Formula  Symmetry  System  Method  Computed band gap [eV]  measured
L21 TiCu2Al  -  biaxially strained by +2% in the (110) plane  HSE06  0.00  -
Ta3WCo2  Fmm2  biaxially strained by +1.5% in the (001) plane  PBEsol  0.00  -
Mg2LuNbO6  R3  -  PBEsol  3.75  -
Cu2Zn3  R-3m  with the lattice vectors of Pd2Zn3  LDA  0.00  -
Ag2ZnSiS2Se2  Fmm2  -  DD-RSH-CAM+SOC  1.90  -
YSc2AlN4  R-3m  -  r2SCAN  0.56  -
Zn2Cd2OTe3  C2  -  rev-vdW-DF2  0.00  -
Hg5Se3Te2  R3m  -  HSE06  0.00  -
Rb2TeBr4I2  C2/m  -  HSE06  2.25  -
MoSeTe  P6_3mc  -  HSE06  0.00  -
Ga3AlPAs3  R3m  -  HSE06  1.84  -
SrTiF6  Fm-3m  -  M08-HX  11.23  -
In6N2P3As  P3m1  -  r2SCAN  0.00  -
molybdenum monoarsenide (MoAs)  P-6m2  -  vdW-DF-cx  0.00  -
TaVIr2O8  Immm  biaxially strained by +1% in the (001) plane  HSE06  0.00  -
TiPd2Cu  I4/mmm  with the lattice vectors of HfPd2Cu  HSE06  0.00  -
Ga3AlP2Sb2  P3m1  with the lattice vectors of Ga3AlP2As2  PBEsol+D3(BJ)  0.00  -
AlGa3S4F4  P3m1  -  r2SCAN+D3(BJ)  4.00  -
MgGeN2  R-3m  -1.5% biaxial strain in the (10-10) plane  HSE06  3.85  MgGeN2 (Pna21): band gap 4.28 eV (film, optical transmittance)
Sr2Zn3NiSi4N2  C222  -  rVV10  0.00  -
In3GaP3As  Amm2  biaxially strained by +2% in the (001) plane  TASK  1.24  -
YIrGa5  P4/mmm  -  r2SCAN  0.00  -
Al2PSb  R3m  under 3 GPa  GW (G₀W₀@r2SCAN)  0.85  -
MoNiRu  P-6m2  with the lattice vectors of MoNiCu  PBEsol+DMFT  0.00  -